formula  space group  functional  volume per atom [Å3/atom]  measured
antifluorite Mg2Si  -  r2SCAN  21.2  volume 21.22 Å³/atom (diffraction)
KCd4P3  R-3m  r2SCAN  24.5  volume 24.20 Å³/atom (200 K, diffraction)
Na5Zr2F13  C2/m  r2SCAN  13.2  volume 13.34 Å³/atom (diffraction)
La2FeSbO7  Imma  r²SCAN+U  13.5  -
PbFCl-type CaHCl  P4/nmm  r2SCAN  16.7  volume 16.96 Å³/atom (diffraction)
Pb2TiO4  Pnma  r2SCAN  17.8  -
Ca2PdO4  Pbam  r2SCAN  12.4  -
MgSeO4  Pnma  r2SCAN  12.4  -
m-TaS3  -  r²SCAN+rVV10  18.7  volume 18.56 Å³/atom (diffraction)
CdIn2Se4  P-42m  r²SCAN+rVV10  28.6  -
Ba4In2Te2Se5  P4/mbm  r²SCAN+rVV10  32.3  -
Nb2Se3  P21/m  r2SCAN  20.6  volume 20.02 Å³/atom (diffraction)
Sr5Au2O8  I4/mmm  r2SCAN  15.0  Sr5Au2O8 (F222): volume 14.97 Å³/atom (diffraction)
PrRhC2  Amm2  r2SCAN  14.7  -
Ba2SrTi3O9  Cmm2  r2SCAN  12.6  -
Nd3CoGaS7  P63  r2SCAN  22.0  -